{"formula": "barium strontium oxide BaSr4O5", "sg": "#12", "xc": "PET-OMAD-S (machine-learned potential)", "volume [Å3/atom]": 17.6}
{"formula": "lutetium aluminum bromide LuAlBr6", "sg": "#5", "xc": "PET-OMat-S+D3(BJ) (machine-learned potential)", "modulus of rigidity (Hill average) [GPa]": 8.61, "E_Hill [GPa]": 21.85, "largest normal-mode wavenumber at the simulation cell's Brillouin-zone center [cm-1]": 296.9, "Poisson's ratio (Voigt–Reuss–Hill average)": 0.269}
{"formula": "Ca2AsPS6", "sg": "R3", "xc": "MACE-MPA-0+D3(BJ) (machine-learned potential)", "softest optical mode frequency at q = 0 (negative if unstable) [cm-1]": 58.13}
{"formula": "scheelite-type barium tungstate", "sg": "#88", "case": "[110]–[001] shear strain: +3.6%", "xc": "PET-OMat-S (machine-learned potential)", "softest optical mode frequency at q = 0 (negative if unstable) [cm-1]": 57.45}
{"formula": "IO2F", "sg": "Cc", "case": "+3% biaxial strain in the (010) plane", "xc": "PBEsol+D3(BJ)", "remark": "doubtful: it relaxed to a cell whose proportions differ from the given one's by over 8%", "volume [Å3/atom]": 14.5}
{"formula": "magnesium acetylide", "sg": "#136", "xc": "LDA", "remark": "without LO-TO splitting", "highest-frequency Γ mode without LO–TO splitting [cm-1]": 1980}
{"formula": "Cu3Sc3SiSe8", "sg": "#81", "case": "biaxially strained by -3.6% in the (001) plane", "xc": "PET-OMAD-S (machine-learned potential)", "volume [Å3/atom]": 23.4}
{"formula": "AlGa3P2AsSb", "sg": "#25", "xc": "r2SCAN", "remark": "doubtful", "electron effective mass [mₑ]": 0.18}
{"formula": "zirconium titanium vanadium sulfide ZrTiVS6", "sg": "#8", "xc": "PBEsol+DMFT", "max. long-lived d moment (PM state) [Bohr magnetons]": 0.977, "largest instantaneous d-electron local moment [Bohr magnetons]": 1.883, "mass enhancement factor": 1.936}
{"formula": "ZrTiSe3Te", "sg": "#156", "xc": "rVV10", "elastic stiffness c33 [GPa]": 44.26, "elastic stiffness c44 [GPa]": 11.65, "Poisson's ratio (Voigt–Reuss–Hill average)": 0.245}
{"formula": "Hf2SiGe", "sg": "#38", "case": "using the Ti2SiGe cell parameters", "xc": "MN12-L", "remark": "doubtful", "average v_F [10⁵ m/s]": 5.122}
{"formula": "VCu4 intermetallic", "sg": "#12", "xc": "HSE06", "remark": "not the ground state", "computed electronic band gap [eV]": 0.00}
{"formula": "SnGeSi6", "sg": "#146", "xc": "PBEsol", "DOS within ~0.2 eV of E_F [states/eV per atom]": 0.178}
{"formula": "Pd2Cd3 intermetallic", "sg": "#164", "xc": "r2SCAN", "formation energy from the elements [eV/atom]": -0.34}
{"formula": "magnesium metasilicate post-perovskite", "sg": "#63", "xc": "r²SCAN+D4", "softest optical mode frequency at q = 0 (negative if unstable) [cm-1]": 212.4, "direction-averaged optical dielectric constant": 3.177, "orientationally averaged refractive index in the long-wavelength limit": 1.782, "lab value": "MgSiO3 (Pbca): electronic permittivity = 2.66 (along c, 60 K, polarised infrared reflectance); MgSiO3 (enstatite): refractive index = 1.65 (approximate average index)"}
{"formula": "ScAu4 intermetallic", "sg": "#87", "xc": "PBEsol", "formation energy from the elements [eV/atom]": -0.59, "lab value": "formation enthalpy = -286.5 kJ/mol (high-temperature direct synthesis calorimetry)"}